When a free-standing 2D crystal of TaRhTe3S is calculated with RPBE, the work function is 4.25 eV.
We ran PBEsol on a neutral nitrogen vacancy (V_{N}) (site 8 of 8) in monoclinic Sn3GeSi2N8 in Pm (28-atom cell) and found that its avg. 1NN radial relaxation around the defect (+ outward, − inward) is -0.158 Å and its max. displacement of host atoms is 0.267 Å.
When cubic zirconium dodecaboride in Fm-3m is calculated with MACE-MPA-0 (machine-learned potential), the ΔH_f is -0.24 eV atom⁻¹.
When monoclinic CdHg5SeS5 in Pm is calculated with Stillinger-Weber (force field), the V/N is 25.5 A^3/atom.
When the (10-10) face of hexagonal cupric oxide in P63mc (10.6 Å film) is calculated with PBEsol, the E_surf is 0.56 J/m2.
We ran RPBE on NiPt3GeSi3 in Pm (remark: doubtful: it includes the strain energy of another functional's geometry) and found that its Pt4GeSi3–Ni4GeSi3 mixing energy (Pm endmembers as reference) is 5.225 meV/atom.
We ran PBE+D3(BJ) on a free-standing 2D crystal of trigonal HfSTe in P3m1 (1 layer) and found that its ΔH_f is -1.14 eV atom⁻¹.
We ran PBEsol on the (001) face of orthorhombic AgCu2Sn in Cmcm (8.8 Å film) and found that its work function is 4.57 eV.
When cubic CaLa in Pm-3m is calculated with PET-OMAD-S (machine-learned potential), the V/N is 37.4 A^3/atom.
We ran SevenNet-l3i5 (machine-learned potential) on rhombohedral SnGeSeTe in R3m and found that its stiffness matrix element C44 is 15.27 GPa, its ν_H is 0.310, its longitudinal sound speed in the polycrystalline material is 3.029 km/s, its polycrystalline transverse sound velocity is 1.589 km/s and its elastic-constant Debye temperature T_D is 173.0 K.
When the (100) face of orthorhombic InGaSTe in Pmn21 (6.1 Å film) is calculated with PBEsol (remark: doubtful), the calculated band gap is 0.30 eV.
We ran AM05 on a free-standing 2D crystal of In2Se5 and found that its electron affinity is 4.09 eV.
When Fe6Ni2AsP3 in Pm is calculated with PBEsol, the theoretical density is 7.865 g/cm³, the ⟨d_NN⟩ is 2.197 Å, the lattice parameter along the a axis is 5.616 Å, the length of lattice vector b is 3.533 Å, the unit cell dimension c is 6.602 Å and the angle β between the conventional lattice vectors a and c is 90.17 deg.
We ran PBEsol on the (10-11) surface of hexagonal La2O3 in P-3m1 (11.8 Å film) and found that its E_surf is 1.25 J/m2.
When the (11-20) face of trigonal In2NAs in P3m1 (5.8 Å film) is calculated with PBEsol, the electron affinity is 4.63 eV.
We ran PBE on the (010) face of monoclinic Ge4SSeTe2 in Cm (4.0 Å film) and found that its electron affinity is 3.86 eV.
When the (11-20) face of 2H delafossite silver aluminate (7.2 Å film) is calculated with PBEsol, the E_surf is 1.39 J/m2.
When arsenic-site phosphorus (P_{As}) (next to 4 Cu and 5 Mn) in tetragonal Mn3CuAs2 in P4mm (12.5% P) is calculated with PBEsol, the lattice parameter along the a axis is 3.644 Å, the unit cell dimension c is 5.919 Å, the mean dopant-site bond length (CN = 9) is 2.415 Å and the relative change in mean atomic volume is -1.321 %.
We ran PBEsol on monoclinic WIrO4 in P21/c (remark: doubtful: it includes the strain energy of another functional's geometry) and found that its ΔH_f is -1.41 eV atom⁻¹.
When Sb2STe2 in R3m is calculated with SevenNet-l3i5+D3(BJ) (machine-learned potential) (remark: without LO-TO splitting), the highest Γ-point phonon frequency is 225 cm⁻¹.
When the (010) face of orthorhombic MoMn in Cmmm (6.4 Å film) is calculated with PBE (remark: doubtful), the work function is 4.25 eV.
When the (010) face of monoclinic silica in Cc (8.7 Å film) is calculated with PET-MAD-S 1.6 (machine-learned potential), the E_surf is 1.94 J/m2. Experimentally, SiO2 (amorphous, fused silica) has a mean surface energy of 0.3 J/m² (approximate, solid-vapour).
We ran PW91 on the (11-20) face of trigonal GeSiCSn in P3m1 (7.5 Å film) (remark: doubtful: it includes the strain energy of another functional's geometry) and found that its E_surf is 0.78 J/m2.
We ran PET-OMat-S+D3(BJ) (machine-learned potential) on selenium-site phosphorus (P_{Se}) in orthorhombic HgZnSSe in Pmm2 (1 in 8) and found that its substitutional energy is 1.24 eV.
We ran PBEsol on a (001)-oriented film of tin antimonide (about 9 Å thick) and found that its electronic DOS in a window of about ±0.2 eV centered on the Fermi energy is 0.590 states/eV per atom.
When a free-standing 2D crystal of tetradymite-type Sb2SeTe2 (3 layers) is calculated with LDA, the electron affinity is 4.49 eV.
When a neutral aluminum vacancy (V_{Al}) (site 2 of 2) in monoclinic aluminum selenide in Cc (30-atom cell, Se-rich) is calculated with PET-OMat-S (machine-learned potential), the ΔE_f is 1.61 eV.
When a free-standing 2D crystal of ZrPt3SeS7 is calculated with PBEsol (remark: doubtful: it includes the strain energy of another functional's geometry), the mixing energy relative to isostructural Pt4SeS7 and Zr4SeS7 sheets is 55.71 meV/atom.
When titanium-site scandium (Sc_{Ti}) in tetragonal TiVFe2 in P4/mmm (under +1% of biaxial strain in the (001) plane, 25% Sc) is calculated with r²SCAN (remark: doubtful), the electronic DOS in a window of about ±0.4 eV centered on the Fermi energy is 0.647 states/eV per atom, the spin polarisation near the Fermi level is 28.76 %, the net magnetic moment of the simulation cell (spin only) is 3.081 Bohr magnetons and the largest atomic spin magnetic moment is 1.440 Bohr magnetons.
When fcc nickel is calculated with rSCAN, the electronic DOS in a window of about ±0.4 eV centered on the Fermi energy is 1.188 states/eV per atom, the spin polarisation near the Fermi level is -77.74 % and the largest atomic spin magnetic moment is 0.816 Bohr magnetons. As measured, it has an ordered moment of 0.62 μB (for Ni, neutron scattering).
When SnGeSi10 in Pm is calculated with PBEsol, the B_0 is 85 GPa.
When the (11-20) face of trigonal AgCu2 in P-3m1 (6.7 Å film) is calculated with r²SCAN, the electronic DOS in a window of about ±0.2 eV centered on the Fermi energy is 0.292 states/eV per atom.